DFT results

The (001) surface of PdSb2 (Pa-3) (9.8 Å film) was studied in GGA-PBE, where its work function φ equals 4.4 eV. Within GGA-PBE, a (100)-oriented intermetallic AgAl<sub>3</sub> surface (C2/m) (14.3 Å film) is found to have a work function φ of 4.1 eV. a (101)-oriented C16 Zr<sub>2</sub>Rh surface (10.5 Å film) was studied in GGA-PBEsol, where its work function φ equals 3.8 eV. a (11-20)-oriented delta-WN surface (P-6m2) (8.6 Å film) was studied in r²SCAN, where its work function φ equals 4.5 eV. Experimentally, WN (phase not stated) has a work function of 5 eV (capacitor top electrode material). Within GGA-PBEsol, a (110)-oriented intermetallic TaMoCo<sub>2</sub> surface (Pmmm) (6.5 Å film) is found to have a work function φ of 4.9 eV. Within LDA, a (100)-oriented rutile VO<sub>2</sub> surface (P4<sub>2</sub>/mnm) (11.4 Å film) (remark: doubtful) is found to have a work function φ of 6.0 eV. Experiment gives VO2 (P21/c) a work function of 4.81 eV. Within rev-vdW-DF2, a 2D sheet of 2H-NbSe<sub>2</sub> (P6<sub>3</sub>/mmc) (3 layers) is found to have a work function φ of 5.8 eV. As measured, NbSe2 (P63/mmc) has a work function of 5.9 eV. Within LDA, the (010) face of titanium molybdenum phosphide (TiMoP<sub>2</sub>) (Imm2) (8.2 Å film) is found to have a work function φ of 4.8 eV. The point defect As<sub>S</sub> (3-fold site) in a sheet of Bi<sub>4</sub>S<sub>3</sub>Te<sub>3</sub> (1 in 6) was studied in GGA-PBE (remark: doubtful), where its work function φ equals 5.7 eV. A 2D sheet of tantalum tungsten selenide (TaWSe<sub>4</sub>) was studied in GGA-PBE, where its work function φ equals 5.3 eV. Within LDA, the (010) face of niobium selenide (Nb<sub>2</sub>Se<sub>3</sub>) (P2<sub>1</sub>/m) (6.9 Å film) is found to have a work function φ of 5.1 eV. Within PW91, the (100) face of yttrium nickel silicide (YNi<sub>2</sub>Si<sub>2</sub>) (I4/mmm) (7.9 Å film) is found to have a work function φ of 4.2 eV. Within GGA-PBEsol, the (001) surface of Pt (Fm-3m) (15.6 Å film) is found to have a work function φ of 5.8 eV. In the lab, Pt (Fm-3m) shows a work function of 5.36 eV (average over surfaces). A 2D sheet of 2H-LaBr<sub>2</sub> (P6<sub>3</sub>/mmc) (1 layer) was studied in PBE+D3, where its work function φ equals 4.0 eV. A sheet of 2H-TaS2 (P63/mmc) (4 layers) was studied in r²SCAN, where its work function φ equals 6.1 eV. Experiment gives TaS2 (P63/mmc) a work function of 5.6 eV. Within r²SCAN, the (010) face of zirconium titanium carbide (ZrTiC<sub>2</sub>) (Pmmn) (9.0 Å film) is found to have a work function φ of 4.1 eV.